- ordered Sn0.75Si0.25O2 in R-3, rhombohedral: HSE06@PBE calculated electronic band gap 2.53 eV
- hexagonal diamond Si in P63/mmc: vdW-DF-cx calculated electronic band gap 0.45 eV [lab value: band gap 1.2 eV (4-layer polytype, optical transmission)]
- C in Fd-3m, cubic, +1% biaxial strain in the (110) plane: GW (G0W0@PBE) calculated electronic band gap 5.39 eV [lab value: unstrained C (diamond, Fd-3m): band gap 5.4 eV (298 K)]
- Sr2TiPbO6 in Fm-3m, cubic, on the lattice of Ba2TiPbO6: DFT-HSE06 calculated electronic band gap 2.86 eV